Lattice constant a, by material and method

### NaBO2 (R-3c)
| source | value | notes |
|---|---|---|
| experiment | 11.93 Å | - |
| PBE | 11.99 Å | calculated |
| r2SCAN | 11.86 Å | calculated |
| HSE06 | 11.88 Å | calculated |

### LuMn6Ge6 (P6/mmm)
| source | value | notes |
|---|---|---|
| experiment | 5.211 Å | - |
| experiment | 5.2 Å | diffraction |
| PBE | 5.165 Å | calculated |

### UNi5 (F-43m)
| source | value | notes |
|---|---|---|
| experiment | 6.78 Å | UNi5 type (AuBe5 type), cubic, X-ray diffraction |
| experiment | 6.783 Å | PdBe5 type |
| experiment | 6.796 Å | single crystal, single-crystal diffraction |
| r2SCAN | 6.696 Å | calculated |
| PBEsol | 6.666 Å | calculated |

### half-Heusler MgPdSb
| source | value | notes |
|---|---|---|
| experiment | 6.284 Å | polycrystal, powder XRD |
| experiment | 6.283 Å | filled zincblende type |
| PBEsol | 6.267 Å | calculated |
| r2SCAN | 6.295 Å | calculated |

### CaCu2Ge2 (I4/mmm)
| source | value | notes |
|---|---|---|
| experiment | 4.14 Å | - |
| experiment | 4.139 Å | ThCr2Si2 type |
| r2SCAN | 4.12 Å | calculated |
| PBEsol | 4.098 Å | calculated |

### high tridymite (SiO2)
| source | value | notes |
|---|---|---|
| experiment | 5.06 Å | high tridymite, high-temperature form |
| experiment | 5.01 Å | α-tridymite, hexagonal cell |
| experiment | 5.03 Å | high tridymite, above 200 C |
| PBEsol | 5.259 Å | calculated |
| PBE | 5.279 Å | calculated |
| HSE06 | 5.231 Å | calculated |

### LuNi4B (P6/mmm)
| source | value | notes |
|---|---|---|
| experiment | 4.934 Å | 298 K |
| PBE | 4.909 Å | calculated |

### Se (R-3)
| source | value | notes |
|---|---|---|
| experiment | 11.362 Å | rhombohedral Se6 (cyclohexaselenium), 293 K, X-ray diffraction |
| experiment | 11.36 Å | rhombohedral |
| experiment | 11.4 Å | rhombohedral, X-ray diffraction |
| r²SCAN+D3(BJ) | 11.25 Å | calculated |
| rev-vdW-DF2 | 11 Å | calculated |